First-principles data

Al3Cu2Ba (space group P6/mmm, hexagonal) / r²SCAN / electrical resistivity due to phonon scattering at 300 K in the direction of highest conductivity, calculated with r²SCAN: 12.63 uOhm cm / resistivity anisotropy ρ_max/ρ_min (r2SCAN): 1.65 / ρph(77 K) from Ziman's formula with r2SCAN: 2.53 uOhm cm / temperature coefficient of the phonon-limited resistivity at 300 K in r2SCAN: 0.370 % per K / Drude transport lifetime τtr at T = 300 K: 11.8 fs / Drude plasma frequency calculated with r2SCAN: 4.92 eV
NbSr2O4 (space group I4/mmm, tetragonal) / GGA-PBEsol / ΔHf: -2.87 eV per atom
scheelite-type europium(II) molybdate / r2SCAN+U+rVV10 / highest magnetic moment on any atom: 6.45 μB / saturation magnetization: 1.01 T / absolute DOS spin polarization at EF: 100 % / energy advantage of parallel spin alignment over the best alternative arrangement: 11 meV per magnetic atom
HgCdTeS (space group R3m) / r2SCAN+rVV10 / shear modulus μ: 13 GPa / tensile modulus: 37 GPa
CaLu2O4 (space group Pnma) / an optimally tuned hybrid (PBE-based, with a spin-orbit correction) / calculated direct–fundamental bandgap difference (optimally tuned hybrid functional): 0.00 eV
Rh2Th5 (space group C2/c, monoclinic), (30-1) slab / r²SCAN / vacuum work function: 3.14 eV
spinel magnesium thioaluminate / r²SCAN / ΔHf: -1.38 eV per atom
ScNd3O6 (space group R-3, rhombohedral) / r²SCAN / bulk modulus: 142 GPa
CuRh2 (space group P-3m1, trigonal) / r²SCAN / electron–phonon coupling constant times mean square phonon energy (r2SCAN, including any spin–orbit correction): 126 meV² / r2SCAN logarithmically averaged phonon energy ħω_log, with the spin-orbit coupling correction if any: 19.7 meV
Be2Ge2AsP3 (space group C2, monoclinic), bands: hse06, direction: fastest, kelvin: 300, field: 100, length: 50, mass: 0.175, alpha: 0.4 / ensemble Monte Carlo (on r2SCAN's valleys corrected by HSE06, with an input set by hand) (remark: with an input chosen by hand) / MC-simulated electron mobility μn along the applied field: 1600 cm²/Vs
post-perovskite ferric oxide (space group Cmcm, orthorhombic) / HSE06, on the structure from r2SCAN+U / high-frequency dielectric constant: 7.10; vs experiment: Fe2O3 (R-3c): electronic permittivity 7 (single crystal, in the basal plane, infrared reflectivity)
BiAl2As (space group I-42d, tetragonal) / strained cells' levels (r2SCAN, without spin-orbit coupling) / conduction-band deformation potential: 1.8 eV
CuRh2Zr (space group Fm-3m, cubic) / r²SCAN / bulk modulus: 191 GPa
brown phase CuNd2BaO5 / r²SCAN (remark: 4f moments left out; the magnetic order is undecided) / highest magnetic moment on any atom: 0.61 μB / saturation magnetization: 0.09 T / energy advantage of parallel spin alignment over the best alternative arrangement: 0.0 meV per magnetic atom
ZnCd2 (space group Fm-3m, cubic), (210) slab / r²SCAN / surface energy per unit area: 0.66 J/m²
Ru2PrSiC (space group Cmcm, orthorhombic) / r²SCAN / r2SCAN electron-phonon resistivity at 300 K in the lowest-resistivity direction, including any SOC correction: 26.17 uOhm cm